Sc$_{2}$ZrO$_{5}$ [Cmcm, orthorhombic] was studied in r2SCAN, where its V/N equals 13.5 Å³/atom.

Within r2SCAN, PdCu$_{5}$Al$_{2}$ [Pbam, orthorhombic] is found to have a calculated bandgap of 0.00 eV.

Fe$_{4}$Al [I4/m, tetragonal] was studied in r2SCAN, where its net spin moment equals 2.03 Bohr magnetons per atom.

Within Boltzmann equation in the hybrid HSE06, CuCdAlTe$_{3}$ [Cm, monoclinic] is found to have a κ$_{C}$/(κ$_{P}$ + κ$_{C}$) at room temperature (phonon BTE, HSE06) of 1.00 %, a lattice thermal conductivity anisotropy ratio κ$_{max}$/κ$_{min}$ at room temperature (BTE, HSE06) of 1.22, a smallest eigenvalue of κ$_{lat}$ (HSE06, phonon BTE, T = 300 K) of 4.80 W/m-K, a mean ratio of phonon linewidth to phonon frequency at room temperature from the Boltzmann equation with HSE06 force constants of 1.60 % and an average lattice thermal conductivity at room temperature (HSE06) of 5.2 W/m-K.

Within DD-r2SCANH with spin-orbit coupling, KCuZrSe$_{3}$ [Cmcm, orthorhombic] is found to have a calculated bandgap of 1.08 eV. When it is measured, the band gap is 0.9 eV (powder, diffuse reflectance).

KSrLaWO6 [P42/nnm] was studied in HSE06, where its net spin moment equals 0.00 Bohr magnetons per atom.

Ta2Ru [I4/mmm] was studied in PBEsol, where its bulk elastic modulus equals 256 GPa.

Within r2SCAN+U+rVV10, brown phase BaNd$_{2}$CuO$_{5}$ is found to have a ρ of 7.26 g/cm^3 and a formation energy with respect to competing phases of -34 meV/atom.